Computed values

tetragonal Sr2NbO4 (I4/mmm, #139) by MACE-MPA-0 (machine-learned potential) → atomic volume 15.0 Å³ per atom
rhombohedral TaHfC2 (R3m, #160) by PBEsol → lowest zone-center optical phonon frequency (negative if imaginary) 119.1 cm-1, basal-plane ρ_e-ph at 300 K 36.41 micro-ohm cm, phonon-limited electrical resistivity ρ_c at 300 K 98.45 micro-ohm cm, λ 0.717, mean free path of electrons at 300 K 2.855 nm
tetragonal MgLa2Al (P4/mmm, #123) by PBEsol → intrinsic resistivity at 300 K 101.1 micro-ohm cm
rhombohedral YTiN2 (R-3m, #166) by PBEsol → K_0 225 GPa
Sc2BiSe (R-3m) by HSE06 → atomic volume 23.3 Å³ per atom
CdBr3 (C2) by PET-OMAD-S (machine-learned potential) → heat of formation -0.73 eV/atom
monoclinic PdCu2 (C2/m, #12) by PBEsol (remark: without LO-TO splitting) → highest optical phonon frequency at Γ 251 cm-1
orthorhombic Ni5Sn (Cmmm, #65) by r2SCAN → total magnetic moment per atom 0.33 μ_B/atom
orthorhombic Mg2PN3 (Cmc2_1, #36) by PET-MAD-S 1.6 (machine-learned potential) → mean phonon thermal conductivity κ_ph at a temperature of 300 K 24.55 W m⁻¹ K⁻¹, direction-averaged lattice contribution to the thermal conductivity at 300 K with every element isotopically pure 25.20 W m⁻¹ K⁻¹
RhPdO2 delafossite, uniaxial [11-20] strain of -3%, laterally clamped by PBEsol (remark: without LO-TO splitting) → highest optical phonon frequency at Γ 695 cm-1 [measured: unstrained RhPdO2 (delafossite, R-3m): highest zone-centre phonon = 664 cm⁻¹ (A1g, highest of Raman-active modes only, Raman scattering)]
monoclinic BaSr7Sn16 (Pm, #6) by PBEsol → ρ 5.916 g/cm^3, nearest-neighbor distance averaged over all atoms 3.103 Å, lattice parameter a 9.167 Å, b-axis lattice constant 7.015 Å, cell parameter along the c axis 11.57 Å, conventional unit-cell parameter β 90.64 deg
AlNb2Ru3 (P4/mmm) by PBEsol → C33 367.0 GPa, C44 90.96 GPa, Voigt-Reuss-Hill Poisson ratio ν_VRH 0.343, longitudinal wave velocity of the polycrystalline aggregate 6.069 km/s, speed of sound (shear waves, polycrystal) 2.964 km/s, Debye temperature from elastic wave velocities 404.3 K
orthorhombic Rb4Br3I (Cmmm, #65) by HSE06 → theoretical smallest direct gap 4.907 eV
Sc4HfRu (P4/mmm) by r2SCAN+rVV10 → atomic volume 21.7 Å³ per atom
triclinic MnTiF6 (P-1, #2) by PBEsol → max. atomic spin moment m_s 4.285 Bohr magnetons
TaCuGe (P4/nmm) by PBEsol → basal-plane ρλ 31.47 10⁻¹⁶ Ω m², ρλ along the c-axis 31.39 10⁻¹⁶ Ω m², Voigt-Reuss-Hill Poisson ratio ν_VRH 0.325, longitudinal wave velocity of the polycrystalline aggregate 4.914 km/s, speed of sound (shear waves, polycrystal) 2.504 km/s, Debye temperature from elastic wave velocities 343.6 K
In6NP4As (R3), +1% biaxial strain in the (0001) plane by PBEsol (remark: without LO-TO splitting) → highest optical phonon frequency at Γ 443 cm-1
tetragonal CaMgCu (I4mm, #107) by SCAN → mean Fermi velocity ⟨v_F⟩ 5.392 10⁵ m/s
cubic NbFe2In (Fm-3m, #225), -1% equibiaxial strain in (110) by r2SCAN → E_strained − E_unstrained 3.701 meV atom⁻¹, average of the two in-plane principal stresses (tension taken as positive) -4.285 GPa
VGaRu2 (P4/mmm) by HSE12s → atomic volume 13.1 Å³ per atom
Zr3Pd4Bi4 (I-42m) by PBEsol → atomic volume 23.7 Å³ per atom
Nb2AsP (R3m) by r2SCAN → atomic volume 17.1 Å³ per atom
La2Lu4CuAg (I4mm) by AM05 (remark: doubtful: it includes the strain energy of another functional's geometry) → heat of formation -0.03 eV/atom
monoclinic CaZnP (C2/m, #12), uniaxial [010] strain of +3%, laterally clamped by HSE06 → nearest-neighbor distance averaged over all atoms 2.651 Å, smallest first-neighbour distance of calcium 2.878 Å, longest Ca–neighbour distance in the first coordination sphere 3.291 Å
monoclinic PbZnCd2Se2Te2 (Cm, #8) by HSE06 → heat of formation -0.58 eV/atom
monoclinic InGeI2Br (Cm, #8) by HSE06 → heat of formation -0.53 eV/atom
Y3HfN4 (Cmmm) by HSE06 (remark: doubtful: it includes the strain energy of another functional's geometry) → heat of formation -1.85 eV/atom
BaSrSc2S6 (Cm) by PBEsol → atomic volume 24.6 Å³ per atom
monoclinic K2CaI2Br2 (Cm, #8) by r2SCAN → highest Γ-point phonon frequency of the simulation cell 193.9 cm-1, formation energy referenced to the C2/m phases of K2CaBr4 and K2CaI4 6.214 meV atom⁻¹
cinnabar CdTe (P3121), -1.2% biaxial strain in the (10-10) plane by Stillinger-Weber (force field) → atomic volume 32.1 Å³ per atom [measured: unstrained CdTe (F-43m): volume = 34.01 Å³/atom (diffraction)]
monoclinic Mg2Ge2AsP3 (C2, #5) by r2SCAN → K_0 69 GPa
cubic CaMgZnAl (F-43m, #216), at 3 GPa by LDA → density of states within about 0.2 eV of the Fermi energy 0.288 states/eV per atom, mean Fermi velocity ⟨v_F⟩ 9.272 10⁵ m/s